Simulation summary

## orthorhombic BiCrOS$_{2}$ in Pnma
DFT-PBE results
mean atomic volume: 17.6 Å^3/atom

## trigonal SrZn$_{2}$Sb$_{2}$ in P-3m1
DFT-r2SCAN results
formation energy from the elements: -0.61 eV/atom

## monoclinic LuScSi$_{2}$O$_{7}$ in C2
DFT-HSE06 results
computed E$_{g}$^dir: 6.71 eV

## rocksalt silver(I) fluoride
DFT-HSE06 results
mean atomic volume: 15.6 Å^3/atom
experiment: volume = 14.89 Å³/atom (diffraction)

## monoclinic sodium trioxovanadate(V) (NaVO$_{3}$) in C2/m
DFT-r2SCAN results
computed E$_{g}$^dir: 3.41 eV
experiment: NaVO3 (C2/c): band gap = 3.1 eV (powder, 295 K, diffuse reflectance)

## CrV4O4F2 in P2/m
r2SCAN+U results
formation energy from the elements: -2.27 eV/atom

## VPdPt in Cmcm
DFT-r2SCAN results
total magnetic moment per atom: 0.00 Bohr magnetons per atom

## tetragonal K$_{2}$InBi in I4$_{1}$cd
DFT-r2SCAN results
E$_{compound}$ − E$_{competing}$ phases: 85 meV atom⁻¹

## orthorhombic Rh$_{4}$CuAl$_{3}$ in Pmmm
DFT-r2SCAN results
mean atomic volume: 13.1 Å^3/atom

## rhombohedral Cs$_{2}$Ca(TeO$_{3}$)$_{2}$ in R-3m
DFT-r2SCAN results
formation energy from the elements: -1.84 eV/atom

## VCr2GeB4 in Pmmm, no spin
DFT-r2SCAN results
mean atomic volume: 8.7 Å^3/atom

## cubic Ce$_{3}$Cu$_{3}$Sb$_{4}$ in I-43d
r2SCAN+rVV10 results
mass per unit volume: 7.87 g/cm^3
E$_{compound}$ − E$_{competing}$ phases: -15 meV atom⁻¹
crystal binding energy relative to isolated atoms: 4.53 eV/atom

## orthorhombic YPaB$_{8}$ in Cmmm
DFT-r2SCAN results
mass per unit volume: 6.67 g/cm^3
E$_{compound}$ − E$_{competing}$ phases: 16 meV atom⁻¹
crystal binding energy relative to isolated atoms: 6.64 eV/atom
DOS at the Fermi level: 0.28 per eV per atom

## triclinic PbC$_{6}$ClF in P1
r2SCAN+rVV10 results
mass per unit volume: 4.40 g/cm^3
E$_{compound}$ − E$_{competing}$ phases: 79 meV atom⁻¹
crystal binding energy relative to isolated atoms: 6.35 eV/atom
DOS at the Fermi level: 0.00 per eV per atom

## orthorhombic K$_{2}$PdS$_{2}$ in Immm
GW (G₀W₀@r2SCAN) results
computed bandgap: 2.50 eV

## Sm2WSiO8 in I-4m2, temperature: 1200
PET-OMat corrected by r2SCAN results
CTE anisotropy Δα (max − min over a, b and c) between 300 K and 1200 K, from MD using a DFT-corrected force field: 10.6 ppm/K
magnitude of the mean CLTE, 300 K to 1200 K: 5.3 ppm/K